DFT results

| crystal | space group | system | method | remark | result | expt. |
|---|---|---|---|---|---|---|
| ordered CdSe0.5Te0.5 | Pmn21 | - | PET-MAD-S 1.6+D3(BJ) (machine-learned potential) | - | VRH shear modulus G 13.49 GPa; Hill-averaged Young's modulus 36.70 GPa; VRH Poisson's ratio 0.360; aggregate compressional wave velocity VP 3.283 km/s; S-wave velocity of the polycrystalline material 1.537 km/s; Debye temperature from elastic constants 163.4 K | - |
| MgZn3STe3 | Amm2 | under uniaxial strain of -1% in the [100] direction | HSE06 | - | distance from Zn to its farthest first-shell neighbor 2.703 Å; mean strain normal to the load axis 0.283 % | - |
| Pd7Al | I4/mmm | - | PET-OMAD-S (machine-learned potential) | - | formation energy from the elements -0.34 eV atom⁻¹ | - |
| FeSnPb | Ima2 | - | PBEsol | - | cell parameter a 5.351 Å; b lattice parameter 6.628 Å; unit cell dimension c 6.618 Å; density 10.80 g/cm3; average nearest-neighbor distance 2.755 Å | - |
| Mn2Pd2Ni3 | C2/m | - | LDA+SOC | - | net magnetization 1.30 μ_B/atom | - |
| C10H6F6N2O2 | P-1 | - | HSE06+D3(BJ) | doubtful | CBM effective mass 2.19 mₑ | - |
| Hf4GaO8 | F-43m | -1.5% (001) biaxial strain | BLYP | - | N(E) within ~0.4 eV of EF 0.226 states/eV per atom | - |
| RuN3O3Cl | P63mc | - | DD-RSH-CAM+SOC | - | calculated band-gap energy 3.94 eV | - |
| LaAu2GaO4 | C2/m | - | RPA@r2SCAN | - | formation energy from the elements -1.65 eV atom⁻¹ | - |
| W2CoPt2Si4 | P3m1 | - | HSE06 | - | cell volume per atom 15.6 Å³ per atom | - |
| MgZn2 | C2/c | +1.5% (001) biaxial strain | PET-OMAD-S (machine-learned potential) | - | cell volume per atom 16.3 Å³ per atom | unstrained MgZn2 (P63/mmc): volume 16.23 Å³/atom (diffraction) |
| YLuCl2Br4 | C2 | +0.75% (001) biaxial strain | rev-vdW-DF2 | - | E_strain 0.324 meV atom⁻¹; average of the two in-plane principal stresses (tension taken as positive) 0.293 GPa | - |